Computed values

Task: estimate the DFT (r2SCAN) result for monoclinic Gd₄BC₂Br₃ [P2₁/m, no. 11].
Answer: maximum ρλ over the transport axes 708 ×10⁻¹⁶ Ω m² and spin polarisation of the current 63 %

Task: estimate the DFT (r2SCAN) result for hexagonal Ti₃Al [P6₃/mmc, no. 194].
Answer: elastic stiffness C11 202 GPa, elastic stiffness C12 91.9 GPa, elastic stiffness C13 63.8 GPa, elastic stiffness C33 250 GPa and elastic stiffness C44 66.2 GPa
Measurements on it find a C11 of 176.2 GPa, a C12 of 89 GPa (single crystal, rectangular parallelepiped resonance), a C13 of 62.6 GPa (single crystal, rectangular parallelepiped resonance), a C33 of 225.1 GPa (single crystal, rectangular parallelepiped resonance) and a C44 of 62.4 GPa.

Task: estimate the DFT (r2SCAN) result for hexagonal K₃LaSi₂O₇ [P6₃/mmc, no. 194].
Answer: electric field gradient Vzz at La -6.94 ×10²¹ V/m², La-site field-gradient asymmetry parameter 0.00, magnitude of e²qQ/h at the La site 34.5 MHz, La NQR frequency ν_NQR (highest line) 7.40 MHz, electric field gradient Vzz at Si 2.37 ×10²¹ V/m² and Si-site field-gradient asymmetry parameter 0.00

Task: estimate the DFT (r2SCAN) result for orthorhombic HfPdCu₂ [Pmmn, no. 59].
Answer: enthalpy of formation -0.4 eV per atom

Task: estimate the r²SCAN+rVV10 result for triclinic C₁₆H₁₆N₂O₅S [P1̄, no. 2].
Answer: shortest H–N distance 1.01 angstrom, shortest C–H distance 1.08 angstrom, shortest C–O distance 1.22 angstrom, C–C nearest-neighbor distance 1.38 angstrom and shortest O–S distance 1.44 angstrom

Q: What does DFT (r2SCAN) give for tetragonal Sc₄NiRu [P4/mmm, no. 123]?
A: The maximum ρλ over the transport axes is 38.9 ×10⁻¹⁶ Ω m².

Task: estimate the DFT (r2SCAN) result for Pd7Bi2SbAs2 [I4/mmm].
Answer: orbital-resolved DOS at EF for Pd 4d (eV⁻¹ per Pd atom) 0.31, orbital-resolved DOS at EF for Bi 6s (eV⁻¹ per Bi atom) 0.033, orbital-resolved DOS at EF for Bi 6p (eV⁻¹ per Bi atom) 0.48, orbital-resolved DOS at EF for Sb 5s (eV⁻¹ per Sb atom) 0.081, orbital-resolved DOS at EF for Sb 5p (eV⁻¹ per Sb atom) 0.53 and orbital-resolved DOS at EF for As 4s (eV⁻¹ per As atom) 0.033

Task: estimate the DFT (r2SCAN) result for tetragonal YRh₃P [I4mm, no. 107] (remark: metallic, and in good metals electrons carry most of the heat).
Answer: κe at 300 K (Wiedemann–Franz, PBEsol) 28 W/mK, Pugh's ratio B/G 3.19, longitudinal sound velocity vL 5.43 km/s, speed of sound (transverse waves) 2.55 km/s, average elastic wave velocity vm 2.87 km/s, Debye temperature 337 K and minimum lattice thermal conductivity κ_min 0.91 W/mK

Q: What does r²SCAN shifted to the HSE06 gap give for orthorhombic SrLuCuSe₂S [Cmcm, no. 63]?
A: The index of refraction for a-polarized light (589 nm) is 2.73, the refractive index nb at 589 nm is 2.66 and the c-axis refractive index at 589 nm is 2.69.

Q: What does r²SCAN+U shifted to the HSE06 gap give for monoclinic SrFeF₅ [P2₁/c, no. 14]?
A: The c-axis refractive index at 589 nm is 1.47, the refractive index along a* (λ = 589 nm) is 1.49 and the refractive index nb at 589 nm is 1.49.

Q: What does DFT (r2SCAN) give for tetragonal V₂WAl [P4/mmm, no. 123]?
A: The orbital-resolved DOS at EF for V 3d (eV⁻¹ per V atom) is 0.85, the orbital-resolved DOS at EF for W 5d (eV⁻¹ per W atom) is 0.24 and the orbital-resolved DOS at EF for Al 3p (eV⁻¹ per Al atom) is 0.054.

Q: What does hybrid DFT (HSE06) give for trigonal LiCoRuF₆ [P3̄1c, no. 163]?
A: The maximum absolute local magnetic moment on Co (atomic-sphere integration) is 2.65 μ_B and the maximum absolute local magnetic moment on Ru (atomic-sphere integration) is 0.69 μ_B.

Q: What does DFT (r2SCAN) give for tetragonal Y₂RuRh [P4/mmm, no. 123]?
A: The shortest Y–Rh distance is 2.95 angstrom and the shortest Y–Ru distance is 2.95 angstrom.

Task: estimate the DFT (r2SCAN) result for Heusler GdPd₂In.
Answer: unscreened intraband plasma energy 5.43 eV, lowest plasmon energy 12.18 eV, −ε1/ε2 at 633 nm 1.1, percentage of solar radiation absorbed by an opaque slab 34 %, VLT (10 nm film) 60 % and mean ε2 over 800–2500 nm (interband only, no Drude term) 32

Q: What does r²SCAN+rVV10 give for monoclinic Tl₃Ac₂BiS₆ [C2/m, no. 12]?
A: The valence-band separation Ev1 − Ev2 is 0.60 eV.

Q: What does DFT (r2SCAN) give for tetragonal Pd₅PtAs [P4/mmm, no. 123] (remark: metallic, and in good metals electrons carry most of the heat)?
A: The electronic thermal conductivity from the Wiedemann–Franz law at 300 K is 63 W/mK, the Pugh's ratio B/G is 3.43, the longitudinal sound velocity vL is 4.54 km/s, the speed of sound (transverse waves) is 2.08 km/s, the average elastic wave velocity vm is 2.34 km/s, the Debye temperature is 279 K and the minimum lattice thermal conductivity κ_min is 0.77 W/mK.